We ran r²SCAN+U on Ti$_2$PuBaO$_6$ [Pmmm] and found that its volume per atom is 12.4 Å^3/atom.
We ran r²SCAN+U on CrScAsO$_6$ [P4$_2$nm] and found that its volume per atom is 10.1 Å^3/atom.
We ran r²SCAN on Pu$_2$LaBa$_3$O$_9$ [C2/m] and found that its volume per atom is 17.4 Å^3/atom.
When Ca8Bi5At [I-4] is calculated with r²SCAN+rVV10, the volume per atom is 32.2 Å^3/atom.
When C$_7$H$_8$CuIN$_2$O [P$\bar{1}$] is calculated with r²SCAN+rVV10, the volume per atom is 10.7 Å^3/atom. Experimentally, C7H8CuIN2O (P-1) has a volume of 11.18 Å³/atom (153 K, diffraction).
When Sn$_3$In$_3$Mg$_2$ [Pmmm] is calculated with r²SCAN, the volume per atom is 25.0 Å^3/atom.
We ran r²SCAN on CuScY$_2$ [Pnma] and found that its volume per atom is 25.1 Å^3/atom.
When Ni$_2$TiB$_4$ [Immm] is calculated with r²SCAN, the volume per atom is 8.2 Å^3/atom.
We ran r²SCAN on SnTa$_6$Ti [Amm2] and found that its volume per atom is 18.3 Å^3/atom.
We ran r²SCAN+rVV10 on Sn$_2$CuBaSe$_4$ [Cmcm] and found that its volume per atom is 26.2 Å^3/atom.
When Zr5Co2Ir [I4/mcm] is calculated with r²SCAN, the volume per atom is 18.4 Å^3/atom.
We ran r²SCAN+rVV10 on C$_{22}$H$_{10}$N$_8$PtS$_8$ [P$\bar{1}$] and found that its volume per atom is 13.2 Å^3/atom.
We ran r²SCAN on NiSc$_3$Si$_2$ [Pnma] and found that its volume per atom is 18.1 Å^3/atom.
When SnAuCu$_2$Se$_4$ [I$\bar{4}$2m] is calculated with r²SCAN, the volume per atom is 23.7 Å^3/atom.
When InCu$_5$Ca [R$\bar{3}$m] is calculated with r²SCAN, the volume per atom is 15.5 Å^3/atom.
When Ag$_3$YF$_7$ [Cm] is calculated with r²SCAN, the volume per atom is 15.1 Å^3/atom.
We ran r²SCAN+rVV10 on Bi$_2$PtBa [Cmcm] and found that its volume per atom is 30.5 Å^3/atom.
When Ti$_3$S$_4$ [C2/m] is calculated with r²SCAN, the volume per atom is 17.2 Å^3/atom.
We ran r²SCAN on Ga$_4$PdBa [Pmma] and found that its volume per atom is 21.7 Å^3/atom.
When CoBiRbF$_6$ [P3] is calculated with r²SCAN+U, the volume per atom is 17.1 Å^3/atom.
When 6H-rubidium magnesium trichloride is calculated with r²SCAN+rVV10, the volume per atom is 25.0 Å^3/atom. Experiment gives RbMgCl3 (P63/mmc) a volume of 25.54 Å³/atom (diffraction).
When Cu$_3$Ni [R$\bar{3}$m] is calculated with r²SCAN, the volume per atom is 11.2 Å^3/atom.
When ScBiSe$_2$ [R$\bar{3}$m] is calculated with r²SCAN+rVV10, the volume per atom is 27.2 Å^3/atom.
When VLaF$_5$ [C2/c] is calculated with r²SCAN+U, the volume per atom is 16.9 Å^3/atom.